Calculations on ZnCdCu2F8 (Cmme) with r2SCAN (remark: doubtful: it includes the strain energy of another functional's geometry) yield an energy relative to the ordered I422 structure of -1.963 meV/atom. Calculations on BN (F-43m) (-1.2% uniaxial strain along [110]) with MACE-MPA-0+D3(BJ) (machine-learned potential) yield a strain energy of 1.837 meV/atom and a uniaxial normal stress (compression negative) of -8.360 GPa. With PET-OMat-S+D3(BJ) (machine-learned potential), we obtain for zinc cadmium oxide (Zn2CdO3) (Cmc2_1) (+2% biaxial strain in the (001) plane) a strain energy of 5.201 meV/atom and an avg. in-plane stress (+ = tension) of 3.054 GPa. With SevenNet-l3i5+D3(BJ) (machine-learned potential), we obtain for Bi2Sb4SeTe8 (Cm) a VRH shear modulus G of 16.26 GPa, a modulus of elasticity (Hill average) of 42.66 GPa, a Poisson's ratio from the Hill-averaged bulk and shear moduli of 0.312, a speed of sound (longitudinal, polycrystalline) of 2.908 km s⁻¹, a S-wave velocity of the polycrystalline material of 1.521 km s⁻¹ and a Θ_D (elastic) of 160.3 K. Calculations on Y2Sc3AlN6 (C2/m) (at 5 GPa) with r2SCAN yield a volume of 11.7 Å³ per atom. Calculations on tungsten niobium chromium nitride (W2NbCrN4) (P3m1) (+2% biaxial strain in the (0001) plane) with r2SCAN+SOC yield a density of electronic states g(E) within roughly 0.4 eV on either side of the Fermi level of 0.502 states/eV per atom. Calculations on lead germanide (PbGe) (P6_3/mmc) (at 4.5 GPa) with LDA (remark: doubtful) yield an average v_F of 9.287 10⁵ m/s. Calculations on WMo2GeSi5 (Cm) (-2.4% uniaxial strain along [010]) with LDA yield a density of electronic states g(E) within roughly 0.2 eV on either side of the Fermi level of 0.100 states/eV per atom. Calculations on lanthanum copper silicide (LaCu2Si2) (I4/mmm) (+4.5% uniaxial strain along [110], other dimensions held) with r2SCAN yield a density of electronic states g(E) within roughly 0.2 eV on either side of the Fermi level of 0.286 states/eV per atom and a uniaxial normal stress (compression negative) of 7.093 GPa. With HSE06, we obtain for a two-dimensional crystal of GeBi2Te4 (remark: doubtful) an IP of 5.39 eV. With rev-vdW-DF2, we obtain for ordered GeS0.25Se0.5Te0.25 (Pm) (+2% biaxial strain in the (001) plane) a volume of 25.0 Å³ per atom. With r2SCAN, we obtain for SnSi2Ge3 (Imm2) (-0.5% uniaxial strain along [001]) a calculated lowest direct bandgap of 0.809 eV. Calculations on Cd2TeSe (P4mm) with rev-vdW-DF2 yield a formation energy per atom of -0.35 eV/atom. With PBEsol, we obtain for scandium bismuth iron oxide (ScBi2FeO6) (R3) (+1.5% biaxial strain in the (0001) plane) (remark: not the ground state) a maximum atom-resolved spin moment of 3.688 μB, a strain energy of 5.090 meV/atom and an avg. in-plane stress (+ = tension) of 4.174 GPa. Calculations on Nb2WMo3 (Cmm2) (-1% biaxial strain in the (001) plane) with PBE yield a length of lattice vector a of 3.174 Å, a lattice parameter b of 4.500 Å, a c-axis lattice parameter of 13.74 Å, a theoretical density of 11.13 g/cc, an average nearest-neighbor distance of 2.741 Å and a minimum first-shell distance around W of 2.735 Å. Calculations on the Ti-Sn compound Ti5Sn3 (P6_3/mcm) (-2.4% biaxial strain in the (0001) plane) with PBE yield a density of electronic states g(E) within roughly 0.4 eV on either side of the Fermi level of 0.958 states/eV per atom, a strain energy of 21.06 meV/atom and an avg. in-plane stress (+ = tension) of -7.347 GPa. With r2SCAN+rVV10, we obtain for ordered Cd0.5Zn0.5O (P4/mmm) a formation energy per atom of -1.20 eV/atom. Calculations on titanium tantalum oxide (TiTaO4) (Cmmm) with PBEsol yield a volume of 11.1 Å³ per atom. With PBEsol, we obtain for ordered Hf0.75Ti0.25O2 (Immm) (+1.5% biaxial strain in the (001) plane) (remark: doubtful) a conduction-band effective mass of 1.41 m_0. Calculations on TaNS (C2/m) with SevenNet-l3i5 (machine-learned potential) (remark: doubtful: it relaxed to a cell whose proportions differ from the given one's by over 8%) yield a bulk elastic modulus of 21 GPa. With PET-OMat-S (machine-learned potential), we obtain for Si3V2CN4 (R-3m) a volume of 9.1 Å³ per atom. With SevenNet-0 (machine-learned potential), we obtain for the Mg-Zn-Sn compound Mg6ZnSn (P4/mmm) a VRH shear modulus G of 7.99 GPa, a modulus of elasticity (Hill average) of 22.50 GPa, a single-crystal elastic constant C11 of 54.61 GPa, a single-crystal elastic constant C12 of 32.64 GPa, a single-crystal elastic constant C13 of 33.73 GPa and a single-crystal elastic constant C33 of 54.19 GPa. Calculations on Hg2CuTi-type Mn2CoGe with PBEsol (remark: doubtful) yield a length of lattice vector a of 5.648 Å, a theoretical density of 8.900 g/cc, an average nearest-neighbor distance of 2.446 Å, a minimum first-shell distance around Co of 2.446 Å and a longest Co–neighbour distance in the first coordination sphere of 2.446 Å. In the lab, it shows a = 5.8 Å (polycrystal, powder XRD). Calculations on barium strontium titanium oxide (Ba2SrTi3O9) (P4mm) (-2.4% biaxial strain in the (001) plane) with PBEsol yield a reciprocal of the direction-averaged inverse hole effective mass of 1.305 m_0, a strain energy of 14.19 meV/atom and an avg. in-plane stress (+ = tension) of -7.278 GPa.